{"compound": "rock-salt BrRb", "space_group": "No. 225", "method": "PBEsol", "G_VRH [GPa]": 6.95, "Hill-averaged Young's modulus [GPa]": 17.88, "elastic stiffness c11 [GPa]": 33.48, "elastic stiffness c12 [GPa]": 4.16, "elastic stiffness c44 [GPa]": 4.00, "Voigt-Reuss-Hill Poisson ratio ν_VRH": 0.286, "expt.": "shear modulus = 6.35 GPa (rock salt, single crystal, 300 K, Hill average of measured single-crystal constants, ultrasonic pulse), Young's modulus = 17 GPa (polycrystal, 298 K), C11 = 31.07 GPa (300 K), C12 = 5 GPa (295 K), C44 = 3.83 GPa (rocksalt), Poisson's ratio = 0.29 (polycrystal, 298 K)"}
{"compound": "AlSb", "space_group": "F-43m", "system": "-3% uniaxial strain along [110]", "method": "PBEsol", "ρ [g/cm^3]": 4.301, "mean nearest-neighbor separation [Å]": 2.643, "minimum first-shell distance around Al [Å]": 2.643, "longest Al–neighbour distance in the first coordination sphere [Å]": 2.662, "mean strain normal to the load axis [%]": 0.764, "expt.": "unstrained AlSb (F-43m): density = 4218 kg/m³ (298 K)"}